At the DFT-PBE level, the (110) surface of bcc Fe (Im-3m) (5.9 Å film) (remark: doubtful: it includes the strain energy of another functional's geometry) shows a surface energy of 2.52 J/m². Experiment gives Fe (Im-3m) a mean surface energy of 2.1 J/m² (generally measured just below the melting point).
At the DFT (r2SCAN) level, the (100) face of KAg2AsO4 (I-42m, No. 121) (8.8 Å film) shows a surface energy of 0.40 J/m².
According to DFT (r2SCAN), the (0001) face of Bi2O3 (bismuth(III) oxide) (R-3c, No. 167) (9.2 Å film) has an electron affinity of 1.74 eV.
At the DFT-PBEsol level, TiMoN (I41md, No. 109) shows a density of states within about 0.4 eV of the Fermi level of 0.736 states/eV per atom.
According to PBEsol+D3(BJ), the (010) face of Cd2ZnS2Se (Imm2, No. 44) (6.1 Å film) has a calculated smallest direct gap of 1.675 eV.
According to LAK, PbSb2O3S3 (Cm, No. 8) has a hole mass (harmonic mean over directions) of 1.354 m_e.
At the DFT-PBEsol level, GaNbO4 (gallium niobate) (Cmmm, No. 65) shows a lattice constant a of 6.480 Å, a lattice constant b of 6.690 Å, a lattice constant c of 3.013 Å, a density of 5.762 g/cm³, a mean distance to the nearest neighbour of 1.975 Å and a shortest distance between two atoms of 1.970 Å.
According to DFT (r2SCAN), the neutral point defect In_Ga (site 2 of 3) in Cu4InGa3O8 (P2/m, No. 10) (32-atom cell, from the pure elements) has a formation energy of 1.28 eV.
According to DFT-PBE, the neutral point defect V_Te in Cd2TeS (P-4m2, No. 115) (32-atom cell, from the pure elements) has a formation energy of 2.06 eV.
According to PBE+D3(BJ), an isolated sheet of ZrTi3N4Cl4 (Cmm2, No. 35) (2 layers) has a cleavage energy of 0.28 J/m².
According to hybrid DFT (HSE06), the neutral point defect v_K in K2MnV2O7 (P-421m, No. 113) (24-atom cell) (remark: doubtful) has a calculated widest gap near the Fermi level of 1.666 eV.
At the HSE03 level, Mg2CdZnO4 (Pmm2, No. 25) shows a calculated band gap of 2.65 eV.
At the vdW-DF-C09 level, an isolated sheet of WMoO6 (Pm, No. 6) (1 layer) (remark: doubtful) shows an ionization potential of 8.12 eV.
At the DFT-PBEsol level, Al3InN4 (Pm-3m) (remark: doubtful: it includes the strain energy of another functional's geometry) shows an energy of mixing from AlN and InN in the Fm-3m structure of 251.8 meV/atom.
At the GLLB-SC level, an isolated sheet of InGaSeTe (Cm, No. 8) (2 layers) shows a mean electron effective mass of 0.20 electron masses.
According to EAM (force field), the (010) face of CoFe (Cmmm, No. 65) (8.0 Å film) has a surface energy of 1.78 J/m².
According to PBEsol+D3(BJ), the neutral point defect V_As (site 1 of 5) in Al6PAs5 (P3m1, No. 156) (36-atom cell) has a net spin moment of the cell of 1 μB and a largest spin moment on one atom of 0.060 μB.
According to DFT (r2SCAN), the (100) face of RuNiAl3 (I4mm, No. 107) (10.7 Å film) has a work function of 4.05 eV.
At the PBE+U level, smithsonite (ZnCO3) (R-3c) shows a calculated band gap of 3.76 eV.
At the DFT (r2SCAN) level, the (010) face of TiAl (titanium aluminide) (C2/m, No. 12) (4.4 Å film) shows a surface energy of 1.98 J/m².
At the DFT-PBE level, a neutral Se vacancy in LaCuOSe (P4/nmm) (32-atom cell, from the pure elements) shows a formation energy of 2.46 eV.
At the DFT-PBE level, the (11-20) face of AlBAs2 (R3m, No. 160) (3.7 Å film) shows a surface energy of 0.41 J/m².
According to hybrid DFT (HSE06), Cd2AlGa3Se8 (C2, No. 5) (remark: doubtful: it includes the strain energy of another functional's geometry) has an energy of mixing from CdGa2Se4 and CdAl2Se4 in the I-4 structure of 0.235 meV/atom.
At the WC level, the neutral point defect V_Al (site 2 of 3) in GaAl3O6 (R3, No. 146) (40-atom cell, from the pure elements) (remark: doubtful: it includes the strain energy of another functional's geometry) shows a formation energy of 12.20 eV.
At the DFT-PBE level, the (100) face of HfGeO4 (hafnium germanate) (I-4m2, No. 119) (7.7 Å film) shows an ionization potential of 6.51 eV.
According to DFT (LDA), an isolated sheet of MnP2SnSeS5 (remark: doubtful: the cell and its end members may not have kept one structure) has an energy of mixing from MnP2SnS6 and MnP2SnSe6 as such sheets of 1.048 meV/atom.
According to DFT (LDA), the (110) face of zincblende indium(III) antimonide (11.7 Å film) has an electron affinity of 4.33 eV. Experiment gives the (110) surface of InSb (F-43m) an electron affinity of 4.59 eV (single crystal, (110) face, photoelectric threshold minus gap).
At the DFT-PBEsol level, Sr2ZrRuO6 (P4/mmm, No. 123) shows a formation energy of -2.61 eV per atom.
According to DFT (LDA), a (101) film of Hf2Si (about 10 Å thick, with Ga for the outermost Si) has a mean distance to the nearest neighbour of 2.683 Å, a height between the outermost atoms of 8.514 Å and a distance from a replaced site to the nearest atom of the rest of the film of 2.715 Å.
At the DFT-PBEsol level, rocksalt scandium phosphide (Fm-3m, No. 225) shows a volume of 18.1 Å³ per atom. Experiment gives it a volume of 18.74 Å³/atom (diffraction).
At the DFT-PBEsol level, Co3Ni2Cu3Al8 (Pmm2, No. 25) shows a net magnetic moment of 0.05 μB per atom.
According to DFT-PBEsol, a slab cut parallel to the (110) plane of GeSe2 (germanium diselenide) (about 7 Å thick, with O for the outermost Se) has a calculated band gap of 0.00 eV.